DFT results

1. NaLiMo2O2Br2F8 (space group P-1), (100) surface: r²SCAN+rVV10 surface formation energy 0.22 J/m²
2. Ba2Mg3PbSb3 (space group P-3m1): HSE06 with spin-orbit coupling Eg (HSE06+SOC) 0.13 eV
3. Cd4HgTe5 (space group R3m): G0W0@r²SCAN (with r²SCAN's spin-orbit coupling added) smallest direct bandgap in single-shot GW (G₀W₀) with spin–orbit effects 0.97 eV, calculated difference between the direct and fundamental band gaps (G0W0+SOC) 0.00 eV
4. TiPtCdCuO6 (space group P2221): r²SCAN+rVV10 modulus of elasticity in shear 64 GPa, modulus of elasticity in tension 172 GPa
5. HfPbO3 (space group R-3): HSE06 calculated smallest direct gap 4.85 eV, D_calc 7.37 g/cm^3, decomposition energy ΔEd (compound minus competing phases) 35 meV atom⁻¹ [measured: HfPbO3 (perovskite, Pbam): band gap = 3.4 eV (optical measurement)]
6. wurtzite BeTe (space group P63mc), temperature: 300: Boltzmann equation in r²SCAN orientation-averaged phonon thermal conductivity at 300 K from r²SCAN Boltzmann transport calculations 60.36 W/mK, lattice contribution to the thermal conductivity along the least conducting axis at 300 K, calculated by solving the BTE with the r²SCAN functional 58.14 W/mK, ratio of largest to smallest principal lattice thermal conductivity at 300 K from the phonon Boltzmann equation at the r²SCAN level 1.06, average frequency-normalised phonon linewidth at 300 K (Boltzmann transport, r2SCAN) 0.25 %, relative coherence contribution to the lattice thermal conductivity at 300 K (BTE, r2SCAN) 0.05 %
7. SnZnO2 (space group Pbca): r2SCAN calculated Kane parameter Ep for the transition across the lowest direct bandgap 2.69 eV
8. VCrMnO6 (space group P-421m): r²SCAN+U magnetic moment 0.00 μB/atom
9. Ga3CsSe5 (space group P21/c), spin polarisation off: r²SCAN+rVV10 atomic volume 29.9 Å³ per atom
10. Al2Ga2Li5(0001) slab (space group P-3m1): PBEsol surface formation energy 0.71 J/m²
11. AlGaTm (space group P-6m2): r2SCAN (remark: 4f moments left out) magnetic moment 0.00 μB/atom
12. Sn3In3Sb2(001) slab (space group P-4m2): r2SCAN surface formation energy 0.58 J/m²
13. TiHf3Te2 (space group P4mm): r²SCAN+D4 magnetic moment 0.00 μB/atom
14. Nb19Ge5 (space group P-3): r2SCAN D_calc 8.56 g/cm^3, decomposition energy ΔEd (compound minus competing phases) 13 meV atom⁻¹, cohesive energy 6.21 eV atom⁻¹, Fermi-level density of states 0.92 per eV per atom
15. W2Ta3B(111) slab (space group Cmcm): r2SCAN surface formation energy 3.11 J/m²
16. AlZnAsSe (space group P-3m1): r²SCAN+rVV10 D_calc 4.42 g/cm^3, decomposition energy ΔEd (compound minus competing phases) 169 meV atom⁻¹, cohesive energy 3.35 eV atom⁻¹
17. AlGaHgSiAs4(011) slab (space group P222): r2SCAN surface formation energy 0.62 J/m²
18. Mo2W2TlNa2O12 (space group P42/nnm): r2SCAN lowest principal plasma energy 4.74 eV, principal plasma energy ratio ħω_p,mid/ħω_p,max 1, flat-surface absorptance averaged over the solar spectrum 49 %, luminous transmittance in daylight (200 nm film) 9 %, localized surface plasmon resonance quality factor −ε1/ε2 at 555 nm 0.00, reflectivity at 555 nm 7 %
19. Ge2SeS(10-14) slab (space group R3m): r2SCAN surface formation energy 0.22 J/m²
20. Hf5BN4 (space group I4/m): r2SCAN width of the spectral range with hyperbolic behavior 0.00 eV, chroma C* 28, L* value 70, redness (a*) 17, yellowness (b*) 21, lowest principal plasma energy 5.74 eV
21. GeSiO4 (space group Cmmm), temperature: 300: r2SCAN c-axis lattice thermal conductivity at 300 K from the Boltzmann transport equation with r2SCAN 68.61 W/mK
22. Cu2S (space group P63/mmc): HSE06 with spin-orbit coupling Eg (HSE06+SOC) 0.00 eV, signed inversion gap at the HSE06 level (positive if normal, negative if inverted) -0.18 eV
23. Ga2Mg2BaN4 (space group Cm): G0W0@r²SCAN (with r²SCAN's spin-orbit coupling added) smallest direct bandgap in single-shot GW (G₀W₀) with spin–orbit effects 3.45 eV, calculated difference between the direct and fundamental band gaps (G0W0+SOC) 0.00 eV
24. SnTe (space group Pnma): r2SCAN formation energy -0.26 eV atom⁻¹ [measured: SnTe (Fm-3m): formation enthalpy = -60.67 kJ/mol]
25. Sr3SiO5 (space group P4/ncc), (100) surface: r2SCAN surface formation energy 1.03 J/m²
26. Ca2Mg(CO3)3 (space group C2): r2SCAN modulus of elasticity in shear 37 GPa, modulus of elasticity in tension 95 GPa
27. AgP3Se6 (space group C2): r²SCAN's bands fitted to HSE06's (with spin-orbit coupling) band gap (+) or band overlap (−) of the band structure used, in HSE06 with SOC 1.38 eV
28. wurtzite AlAs(10-10) slab: r2SCAN ionization energy 5.59 eV [measured: AlAs (F-43m): ionisation energy = 6 eV]
29. B5CN4 (space group I-4m2): r2SCAN atomic volume 6.0 Å³ per atom
30. Sc5Ni2Au3Sn3Bi2 (space group Imm2): HSE06 D_calc 8.77 g/cm^3, decomposition energy ΔEd (compound minus competing phases) 30 meV atom⁻¹
31. CaGa3N3 (space group R3m): r2SCAN modulus of elasticity in shear 102 GPa, modulus of elasticity in tension 248 GPa
32. Al6Fe6Tm (space group Immm): r2SCAN D_calc 6.07 g/cm^3, decomposition energy ΔEd (compound minus competing phases) -8 meV atom⁻¹, Fermi-level density of states 0.46 per eV per atom